Calculated properties

Task: estimate the r2SCAN result for monoclinic Ag2CdSe2SiTe2 [Cm, #8].
Answer: heat of formation -0.32 eV atom⁻¹

Task: estimate the HSE06 result for hexagonal In3Pd2Y3 [P-62m, #189] (under biaxial strain of -2.4% in the (0001) plane).
Answer: calculated bandgap 0.00 eV

Task: estimate the DD-PBE0 result for C5H3Cl2N [Fmm2].
Answer: calculated bandgap 6.44 eV

Q: What does HSE06 give for hexagonal Ni2Ge (dinickel germanide) [P6_3/mmc, #194]?
A: The calculated bandgap is 0.00 eV.

Task: estimate the HSE06 result for In2Au2Sn3 [I4/mmm] (remark: doubtful: it includes the strain energy of another functional's geometry).
Answer: heat of formation 0.02 eV atom⁻¹

Task: estimate the rVV10 result for tetragonal Ge2Ni2U [I4/mmm, #139].
Answer: cell volume per atom 16.6 Å³ per atom
Measurements on it find a volume of 15.96 Å³/atom (diffraction).

Task: estimate the PBEsol result for tetragonal Ge4PbSe3Te2 [I4mm, #107].
Answer: heat of formation -0.20 eV atom⁻¹

Task: estimate the optB88-vdW result for RuIrCuZn [F-43m].
Answer: average band velocity magnitude at EF 2.222 10⁵ m/s

Task: estimate the PBEsol result for tetragonal Mg2SnTe4 [I-42m, #121].
Answer: cell volume per atom 34.9 Å³ per atom

Task: estimate the r2SCAN result for tetragonal Ge4Mn2Sc [I4/mmm, #139] (remark: doubtful: two programs disagree under PBEsol).
Answer: mass per unit volume 6.390 g/cm³ and average nearest-neighbour interatomic distance 2.666 angstrom

Q: What does PBEsol give for tetragonal Br2Cl4CsIrRb [I-4m2, #119] (under biaxial strain of +1.2% in the (001) plane)?
A: The total magnetic moment per atom is 0.11 μB per atom.

Task: estimate the TM result for hexagonal CuS (copper(II) sulphide) [P6_3mc, #186].
Answer: heat of formation -0.10 eV atom⁻¹
As measured, CuS (covellite, P63/mmc) has a formation enthalpy of -53.1 kJ/mol (298.15 K).

Q: What does TM give for monoclinic CdMgO6Sn4 [Pm, #6] (under biaxial strain of +1% in the (001) plane)?
A: The calculated lowest direct band-gap energy E_dir is 1.119 eV.

Q: What does PBEsol give for tetragonal Al4CuNi2Pt [P4mm, #99] (remark: without LO-TO splitting)?
A: The top zone-centre optical mode is 377 cm^-1.

Q: What does r2SCAN give for galena (lead monosulfide) [Fm-3m, #225] (under biaxial strain of -0.5% in the (110) plane)?
A: The minimum optical phonon frequency ω_min at the Γ point (imaginary modes negative) is 44.94 cm^-1.

Q: What does optB86b-vdW give for monoclinic NbPdTaTe6 [Cm, #8]?
A: The average DOS within approximately ±0.2 eV of the Fermi level is 0.306 states/eV per atom.

Q: What does PET-OMat-S (machine-learned potential) give for orthorhombic Mo4Nb3Ta3W4 [Amm2, #38] (Amm2 chemical order, 50% hetero-pairs)?
A: The cell volume per atom is 16.9 Å³ per atom.

Q: What does PBEsol give for trigonal Cl6CsHgTl [P312, #149] (uniaxial strain ε = +3% along [11-20])?
A: The strain energy is 0.827 meV atom⁻¹ and the σ (uniaxial, tension positive) is 0.272 GPa.

Task: estimate the HSE06 result for rhombohedral BeCd6Te7 [R3, #146].
Answer: cell volume per atom 33.1 Å³ per atom

Q: What does HSE06+D3 give for C4H11NO2S [Pmn21] (+3.38% shear strain between [100] and [001])?
A: The electron effective mass is 1.02 m_e.

Task: estimate the r2SCAN+D3(BJ) result for monoclinic BiS4Ta [C2/m, #12].
Answer: calculated bandgap 0.00 eV

Q: What does mBEEF give for Ti2VS2Se4 [P3m1] (on the lattice of Nb2VS2Se4)?
A: The average DOS within approximately ±0.2 eV of the Fermi level is 0.116 states/eV per atom, the spin polarization near the Fermi level is 57.62 % and the maximum spin magnetic moment on a single atom is 1.328 μ_B.

Task: estimate the r2SCAN+SOC result for MnNi6In [P4/mmm].
Answer: average DOS within approximately ±0.2 eV of the Fermi level 0.597 states/eV per atom, maximum spin magnetic moment on a single atom 3.617 μ_B and max. abs. orbital moment on a single atom 0.035 μ_B

Q: What does optB88-vdW give for BaCoGa6 [P4/mmm]?
A: The average DOS within approximately ±0.2 eV of the Fermi level is 0.453 states/eV per atom.

Task: estimate the WC result for tetragonal Ca2HfO6Ti [I4/m, #87] (uniaxial strain ε = +2.4% along [100]).
Answer: calculated bandgap 2.87 eV

Q: What does PET-OMat-S (machine-learned potential) give for SrCo4P3 [P4/mmm]?
A: The heat of formation is -0.75 eV atom⁻¹.

Task: estimate the rSCAN result for cubic Cu7Pb [Fm-3m, #225].
Answer: cell volume per atom 13.2 Å³ per atom

Task: estimate the r2SCAN result for trigonal Au2CuGa2La [P-3m1, #164] (remark: doubtful: this method may have relaxed the cell to another structure than the given one).
Answer: average DOS within approximately ±0.2 eV of the Fermi level 0.469 states/eV per atom

Q: What does HSE03 give for Fe2Co2In [R-3m]?
A: The average DOS within approximately ±0.2 eV of the Fermi level is 0.439 states/eV per atom, the spin polarization near the Fermi level is -44.87 % and the maximum spin magnetic moment on a single atom is 3.137 μ_B.

Q: What does r2SCAN give for Ba5SrTi4O14 [Amm2] (+0.5% uniaxial strain along [001])?
A: The cell length a is 5.641 angstrom, the b-axis length is 5.641 angstrom, the c is 21.28 angstrom, the mass per unit volume is 5.837 g/cm³, the average nearest-neighbour interatomic distance is 2.167 angstrom and the minimum first-shell distance around Sr is 2.639 angstrom.

Task: estimate the HSE06 result for HfSiO4 [I41/amd] (+1% uniaxial strain along [001], other dimensions held) (remark: doubtful: two programs disagree under PBEsol).
Answer: directionally averaged hole effective mass (harmonic mean) 2.200 m_e

Task: estimate the r2SCAN result for AgCu3In3 [I4mm] (remark: doubtful: it includes the strain energy of another functional's geometry).
Answer: heat of formation 0.08 eV atom⁻¹